First-principles data

With vdW-DF-cx, we obtain for rutile-type FeF2 a bulk modulus B of 103 GPa. Experiment gives it a bulk modulus of 100 GPa.
With vdW-DF2, we obtain for cubic Ga5Y3O12 in Ia-3d a bulk modulus B of 141 GPa. As measured, Ga5Y3O12 (Ia-3d) has a bulk modulus of 175 GPa (garnet, single crystal, from measured elastic constants, Brillouin scattering).
Calculations on NbRh3 in Pm-3m with vdW-DF2 yield a bulk modulus B of 202 GPa.
With GGA-PBE, we obtain for Bi2ZnB2O7 in Pba2 a bulk modulus B of 88 GPa.
Calculations on Al2MnO4 spinel in Fd-3m with r2SCAN0 yield a bulk modulus B of 213 GPa. When it is measured, the bulk modulus is 200 GPa (single crystal, Brillouin scattering).
Calculations on aragonite-type SrCO3 with HSEsol, Reuss's bound, as under hydrostatic pressure yield a bulk modulus B of 63 GPa. Experimentally, it has a bulk modulus of 58 GPa (strontianite, isothermal, pressure derivative assumed 4, DAC compression).
With RPBE, we obtain for cubic LaB6 in Pm-3m a bulk modulus B of 167 GPa. Experimentally, it has a bulk modulus of 164 GPa (CaB6 type).
With vdW-DF-cx, Reuss's bound, as under hydrostatic pressure, we obtain for orthorhombic NiCeC2 in Amm2 a bulk modulus B of 160 GPa.